How well do first-principles methods describe PdC10N2H10Cl6 (P-1)?

Volume
- calculated, r2SCAN+rVV10: 13.36 Å³/atom
- experiment: 13.83 Å³/atom (150 K, diffraction)